Computed values

Compound & Symmetry & Case & Method & Volume [Å³/atom] & measured \\
\hline
CuSi2P3 & Imm2 & at 12 GPa & PET-OMAD-S (machine-learned potential) & 16.1 & - \\
LiRhGa2 & Fm-3m & - & GGA-PBEsol & 13.4 & volume 13.55 Å³/atom (diffraction) \\
Nb3AuN & Pm-3m & - & DFT-LDA & 14.6 & - \\
Sr2Mg2SiGe & P4mm & -0.75% uniaxial strain along [110] & optB88-vdW & 26.3 & - \\
ScCuRhSi2 & F222 & - & GGA-PBEsol & 14.7 & - \\
La$_{2}$RuPd & #123 & - & r2SCAN meta-GGA & 23.5 & - \\
K$_{3}$AlP$_{2}$ & #72 & - & GGA-PBEsol & 28.4 & K3AlP2 (P-1): volume 29.67 Å³/atom (diffraction) \\
SrRhSi$_{6}$ & #123 & - & r2SCAN+SOC & 17.2 & - \\